SevenNet-l3i5 (machine-learned potential) predicts that MgHg3S2Se2 [R3m] (on the lattice of MgCd3S2Se2) has an elastic stiffness c44 of 11.74 GPa, a ν<sub>H</sub> of 0.377, a polycrystalline P-wave velocity of 3.245 km s⁻¹, a speed of sound (shear waves, polycrystal) of 1.443 km s⁻¹ and an elastic-constant Debye temperature T<sub>D</sub> of 161.1 K.

PBEsol predicts that Pt4Co4Ge [I4/mmm] has a volume per atom of 13.0 A^3/atom.

PBEsol+D3(BJ) predicts that ordered CuIn<sub>0.5</sub>Al<sub>0.5</sub>O<sub>2</sub> [#10] has a computed VBM–CBM gap of 1.12 eV.

DSH predicts that NaGaSbH [P63mc] has a computed VBM–CBM gap of 1.77 eV.

r2SCAN gives Mo3Si2 [P4/mbm] a bulk modulus B of 243 GPa.

r2SCAN+rVV10 predicts that C<sub>5</sub>Cl<sub>8</sub>F<sub>4</sub>N<sub>2</sub>O [#15] has a computed minimum direct energy gap of 4.488 eV.

AM05 predicts that Ni<sub>2</sub>TaCd [#123] has a volume per atom of 14.6 A^3/atom.

r2SCAN+D3(BJ) gives ordered CuVSe<sub>1.5</sub>S<sub>1.5</sub> [#6] (under uniaxial strain of +0.75% in the [001] direction) a volume per atom of 17.8 A^3/atom.

SevenNet-l3i5 (machine-learned potential) gives GaNi<sub>2</sub>Eu [#194] (remark: without LO-TO splitting) an ω<sub>max</sub>(Γ) of 253 cm⁻¹.

r2SCAN+rVV10 gives MoCr<sub>2</sub>S<sub>2</sub>Se<sub>4</sub> [#156] a calculated density of 5.571 g/cm3, a ⟨d<sub>NN</sub>⟩ of 2.410 Å, a lattice parameter a of 3.189 Å, a c-axis length of 19.63 Å and an average distance from the Cr site to its 6 nearest neighbors of 2.412 Å.

r2SCAN+D3(BJ) gives In<sub>2</sub>Zn<sub>2</sub>S<sub>2</sub>Se<sub>3</sub> [#164] a volume per atom of 23.2 A^3/atom.

PBEsol predicts that In<sub>3</sub>Cu<sub>12</sub>Fe [#123] (under uniaxial strain of +1.5% in the [100] direction) has a volume per atom of 13.1 A^3/atom.

PBEsol predicts that orthorhombic barium metasilicate has a harmonic mean of the directional hole effective masses of 4.424 m0.

PET-MAD-S 1.6 (machine-learned potential) predicts that NbTi<sub>7</sub>S<sub>8</sub> [#187] has a bulk modulus B of 124 GPa.

EAM (force field) gives Al<sub>3</sub>Co<sub>2</sub>Cu [#139] a volume per atom of 13.2 A^3/atom.

r2SCAN predicts that IrRbS<sub>2</sub> [#164] has a bulk modulus B of 78 GPa.

PBEsol predicts that Ga<sub>3</sub>ZnCo<sub>4</sub> [#123] has a frequency of the lowest Γ-point optical mode (negative values denote imaginary frequencies) of 103.1 cm⁻¹.

PET-MAD-S 1.6 (machine-learned potential) gives Ga<sub>3</sub>Pt<sub>5</sub> [#55] (under uniaxial strain of -2% in the [001] direction) a volume per atom of 15.0 A^3/atom. In experiments on unstrained Ga3Pt5 (Cmmm), the volume is 14.74 Å³/atom (diffraction).

PBEsol predicts that In<sub>3</sub>CuCo<sub>4</sub> [#123] has a frequency of the lowest Γ-point optical mode (negative values denote imaginary frequencies) of 83.16 cm⁻¹.

PBEsol predicts that MnFe4Pd2Ni [P4/mmm] (+2.4% uniaxial strain along [100]) has a magnetic moment of 1.93 μB per atom.

vdW-DF3-opt1 predicts that Au<sub>3</sub>PSe<sub>4</sub> [#121] has a volume per atom of 24.4 A^3/atom.

EAM (force field) predicts that Au<sub>4</sub>Pd<sub>4</sub>Mg [#139] (remark: without LO-TO splitting) has an ω<sub>max</sub>(Γ) of 306 cm⁻¹.

r2SCAN+D3(BJ) predicts that NiPt<sub>3</sub>S<sub>8</sub> [#166] has a computed minimum direct energy gap of 0.449 eV.

r2SCAN gives beta-dimolybdenum nitride a formation enthalpy of -0.32 eV per atom. In the lab, Mo2N (I41/amd) shows a formation enthalpy of -69.61 kJ/mol (powder, 298 K, combustion calorimetry).

r2SCAN predicts that MnCu<sub>2</sub>SiSSe<sub>3</sub> [#8] has a speed of sound (shear waves, polycrystal) of 2.328 km s⁻¹ and an elastic-constant Debye temperature T<sub>D</sub> of 283.0 K.

MACE-MPA-0 (machine-learned potential) predicts that Bi<sub>2</sub>Tl<sub>2</sub>Ca [#194] has a formation enthalpy of -0.20 eV per atom.

r2SCAN predicts that La2MoWN6 [R3] has a harmonic mean of the directional hole effective masses of 1.363 m0 and a median photon energy hν for optical transitions of 3.954 eV.

HSE06 gives Ga5AlN3P3 [P3m1] (on the lattice of Ga5AlN3As3) a DOS near E<sub>F</sub> (about ±0.4 eV) of 0.038 states/eV per atom.

r2SCAN+D3(BJ) gives ordered SnS<sub>1.2</sub>Te<sub>0.8</sub> [#156] a formation enthalpy of -0.32 eV per atom.

rev-vdW-DF2 gives GeSn<sub>2</sub>Zn<sub>3</sub>O<sub>6</sub> [#99] (at 3 GPa) (remark: doubtful) a harmonic mean of the directional hole effective masses of 0.979 m0.

PBEsol gives RbSeO<sub>2</sub>F [#11] (remark: doubtful) a harmonic mean of the directional hole effective masses of 3.613 m0.

HSE06+D3(BJ) predicts that PtNO<sub>2</sub>F<sub>6</sub> [#65] (at 2 GPa) has a max. atomic spin moment m<sub>s</sub> of 0.567 μB.